DFT results

## quadruple perovskite CaCu3Mn4O12 (Im-3)
r2SCAN+U results
bandgap pressure coefficient α_P: 12.0 meV/GPa
calculated V(dE_g/dV): -2.63 eV
calculated direct-gap volume deformation potential a_V: -4.48 eV
logarithmic derivative of the magnetic moment with respect to volume: 0.93
bulk modulus under hydrostatic loading: 220 GPa

## Ca3Fe2O5Cl2 (I4/mmm)
r2SCAN+U+rVV10 results
bandgap pressure coefficient α_P: -5.2 meV/GPa
calculated V(dE_g/dV): 0.39 eV
calculated direct-gap volume deformation potential a_V: 0.23 eV
logarithmic derivative of the magnetic moment with respect to volume: 0.06
bulk modulus under hydrostatic loading: 74.7 GPa

## Ba3As4O (P21/c)
r2SCAN+rVV10 results
bandgap pressure coefficient α_P: 1.5 meV/GPa
calculated V(dE_g/dV): -0.05 eV
calculated direct-gap volume deformation potential a_V: -0.54 eV
bulk modulus under hydrostatic loading: 33.3 GPa

## SrHfN2 (P4/nmm)
r2SCAN results
bandgap pressure coefficient α_P: -9.3 meV/GPa
calculated V(dE_g/dV): 1.12 eV
calculated direct-gap volume deformation potential a_V: 1.12 eV
bulk modulus under hydrostatic loading: 121 GPa

## NaMg4V3O12 (I-42d)
r2SCAN results
bandgap pressure coefficient α_P: 2.0 meV/GPa
calculated V(dE_g/dV): -0.23 eV
calculated direct-gap volume deformation potential a_V: -0.48 eV
bulk modulus under hydrostatic loading: 116 GPa

## GeO2 (Ima2)
r2SCAN results
bandgap pressure coefficient α_P: 63.6 meV/GPa
calculated V(dE_g/dV): -1.33 eV
calculated direct-gap volume deformation potential a_V: -1.67 eV
bulk modulus under hydrostatic loading: 20.9 GPa
experimental value: GeO2 (P42/mnm): bulk modulus 259 GPa (single crystal, ultrasonics)

## Ba3Rh(BO3)3 (R-3)
r2SCAN results
bandgap pressure coefficient α_P: 27.0 meV/GPa
calculated V(dE_g/dV): -2.51 eV
calculated direct-gap volume deformation potential a_V: -2.51 eV
bulk modulus under hydrostatic loading: 93.2 GPa

## SrBi(BF4)F6 (P21/c)
r2SCAN results
bandgap pressure coefficient α_P: 23.9 meV/GPa
calculated V(dE_g/dV): -0.61 eV
calculated direct-gap volume deformation potential a_V: -0.65 eV
bulk modulus under hydrostatic loading: 25.5 GPa

## LaPdF6 (P-1)
r2SCAN results
bandgap pressure coefficient α_P: -37.7 meV/GPa
calculated V(dE_g/dV): 1.39 eV
calculated direct-gap volume deformation potential a_V: 1.38 eV
logarithmic derivative of the magnetic moment with respect to volume: 0.02
bulk modulus under hydrostatic loading: 36.8 GPa

## ordered Mg0.2Hg0.4Cd0.4Te (I-4m2)
r2SCAN+rVV10 results
bandgap pressure coefficient α_P: 66.1 meV/GPa
calculated V(dE_g/dV): -2.78 eV
calculated direct-gap volume deformation potential a_V: -2.78 eV
bulk modulus under hydrostatic loading: 42.0 GPa

## CsCdPO4 (P2_1)
r2SCAN results
bandgap pressure coefficient α_P: 38.8 meV/GPa
calculated V(dE_g/dV): -1.07 eV
calculated direct-gap volume deformation potential a_V: -1.56 eV
bulk modulus under hydrostatic loading: 27.7 GPa

## Sr2CaS3 (P-3m1)
r2SCAN+rVV10 results
bandgap pressure coefficient α_P: -37.8 meV/GPa
calculated V(dE_g/dV): 2.16 eV
calculated direct-gap volume deformation potential a_V: 1.87 eV
bulk modulus under hydrostatic loading: 57.0 GPa

## PbC4O4 (I4_1/amd)
r2SCAN results
bandgap pressure coefficient α_P: -95.8 meV/GPa
calculated V(dE_g/dV): 4.95 eV
calculated direct-gap volume deformation potential a_V: 3.33 eV
bulk modulus under hydrostatic loading: 51.7 GPa

## half-Heusler LuNiBi
r2SCAN results
bandgap pressure coefficient α_P: 2.9 meV/GPa
calculated V(dE_g/dV): -0.27 eV
calculated direct-gap volume deformation potential a_V: -8.61 eV
bulk modulus under hydrostatic loading: 93.3 GPa

## K2PS5 (P-1)
r2SCAN+rVV10 results
bandgap pressure coefficient α_P: -55.7 meV/GPa
calculated V(dE_g/dV): 0.99 eV
calculated direct-gap volume deformation potential a_V: 0.99 eV
bulk modulus under hydrostatic loading: 17.7 GPa

## Y9Al5S21 (R3)
r2SCAN results
bandgap pressure coefficient α_P: -2.9 meV/GPa
calculated V(dE_g/dV): 0.19 eV
bulk modulus under hydrostatic loading: 66.4 GPa

## Sm3OsO7 (Cmcm)
r2SCAN results
remark: 4f levels left out; 4f moments left out
bandgap pressure coefficient α_P: -15.2 meV/GPa
calculated V(dE_g/dV): 2.17 eV
calculated direct-gap volume deformation potential a_V: 1.96 eV
logarithmic derivative of the magnetic moment with respect to volume: -0.05
bulk modulus under hydrostatic loading: 142 GPa

## InV(PO4)2 (C2/m)
r2SCAN+U results
bandgap pressure coefficient α_P: 2.8 meV/GPa
calculated V(dE_g/dV): -0.28 eV
calculated direct-gap volume deformation potential a_V: -0.31 eV
logarithmic derivative of the magnetic moment with respect to volume: 0.10
bulk modulus under hydrostatic loading: 103 GPa

## farringtonite-type Co3(PO4)2 (P21/c)
r2SCAN+U results
bandgap pressure coefficient α_P: -9.4 meV/GPa
calculated V(dE_g/dV): 0.76 eV
calculated direct-gap volume deformation potential a_V: 0.76 eV
logarithmic derivative of the magnetic moment with respect to volume: 0.02
bulk modulus under hydrostatic loading: 80.8 GPa
experimental value: bulk modulus 75 GPa (farringtonite-type monoclinic, 300 K, high-pressure powder XRD)

## orpiment (As2S3) (P21/c)
r2SCAN+rVV10 results
bandgap pressure coefficient α_P: -169 meV/GPa
calculated V(dE_g/dV): 2.57 eV
calculated direct-gap volume deformation potential a_V: 2.15 eV
bulk modulus under hydrostatic loading: 15.2 GPa
experimental value: pressure slope of the gap -140 meV/GPa (from the optical gap), bulk modulus 13.3 GPa (monoclinic alpha (orpiment), 300 K, high-pressure powder XRD)

## Ni(N2H4)3(NO3)2 (P-3c1)
r2SCAN+rVV10 results
bandgap pressure coefficient α_P: -171 meV/GPa
calculated V(dE_g/dV): 7.45 eV
calculated direct-gap volume deformation potential a_V: 7.56 eV
logarithmic derivative of the magnetic moment with respect to volume: -0.03
bulk modulus under hydrostatic loading: 43.7 GPa

## CoAu2F8 (P21/c)
r2SCAN+U results
bandgap pressure coefficient α_P: -29.6 meV/GPa
calculated V(dE_g/dV): 0.76 eV
calculated direct-gap volume deformation potential a_V: 0.66 eV
logarithmic derivative of the magnetic moment with respect to volume: -0.02
bulk modulus under hydrostatic loading: 25.7 GPa

## Sr2CrSnO6 (P4/mmm)
r2SCAN+U results
bandgap pressure coefficient α_P: 2.6 meV/GPa
calculated V(dE_g/dV): -0.45 eV
calculated direct-gap volume deformation potential a_V: -0.30 eV
logarithmic derivative of the magnetic moment with respect to volume: 0.56
bulk modulus under hydrostatic loading: 175 GPa

## YTiTaO6 (P21/c)
r2SCAN results
bandgap pressure coefficient α_P: -0.3 meV/GPa
calculated V(dE_g/dV): 0.06 eV
calculated direct-gap volume deformation potential a_V: 0.06 eV
bulk modulus under hydrostatic loading: 165 GPa

## Sr5Bi3O (I4/mcm)
r2SCAN+rVV10 results
bandgap pressure coefficient α_P: -4.4 meV/GPa
calculated V(dE_g/dV): 0.15 eV
calculated direct-gap volume deformation potential a_V: 0.15 eV
logarithmic derivative of the magnetic moment with respect to volume: 0.37
bulk modulus under hydrostatic loading: 35.0 GPa

## Fe12O13 (P1)
r2SCAN+U results
bandgap pressure coefficient α_P: -10.5 meV/GPa
calculated V(dE_g/dV): 1.69 eV
logarithmic derivative of the magnetic moment with respect to volume: 0.11
bulk modulus under hydrostatic loading: 161 GPa

## K3Al2As3 (P21/m)
r2SCAN+rVV10 results
bandgap pressure coefficient α_P: 136 meV/GPa
calculated V(dE_g/dV): -3.08 eV
calculated direct-gap volume deformation potential a_V: -3.08 eV
bulk modulus under hydrostatic loading: 22.7 GPa

## FeF2 (Pbcn)
r2SCAN+U results
bandgap pressure coefficient α_P: 7.9 meV/GPa
calculated V(dE_g/dV): -0.79 eV
calculated direct-gap volume deformation potential a_V: -0.79 eV
logarithmic derivative of the magnetic moment with respect to volume: 0.05
bulk modulus under hydrostatic loading: 100 GPa
experimental value: FeF2 (rutile, P42/mnm): bulk modulus 100 GPa (single crystal, 298 K, isothermal, K' fixed at 4.65, X-ray diffraction compression)

## Rb6OBr4 (R-3c)
r2SCAN+rVV10 results
bandgap pressure coefficient α_P: 125 meV/GPa
calculated V(dE_g/dV): -1.85 eV
calculated direct-gap volume deformation potential a_V: -1.85 eV
bulk modulus under hydrostatic loading: 14.8 GPa

## Sr2Nb2O7 (C2/m)
r2SCAN results
bandgap pressure coefficient α_P: 18.6 meV/GPa
calculated V(dE_g/dV): -1.49 eV
calculated direct-gap volume deformation potential a_V: -1.98 eV
bulk modulus under hydrostatic loading: 80.3 GPa

## BaFeTeO6 (P312)
r2SCAN+U results
bandgap pressure coefficient α_P: 7.3 meV/GPa
calculated V(dE_g/dV): -0.65 eV
calculated direct-gap volume deformation potential a_V: -0.70 eV
logarithmic derivative of the magnetic moment with respect to volume: 0.19
bulk modulus under hydrostatic loading: 88.8 GPa

## ordered Ba0.5Ca0.5Te (P6_3/mmc)
r2SCAN+rVV10 results
bandgap pressure coefficient α_P: -56.6 meV/GPa
calculated V(dE_g/dV): 2.04 eV
calculated direct-gap volume deformation potential a_V: 0.77 eV
bulk modulus under hydrostatic loading: 35.9 GPa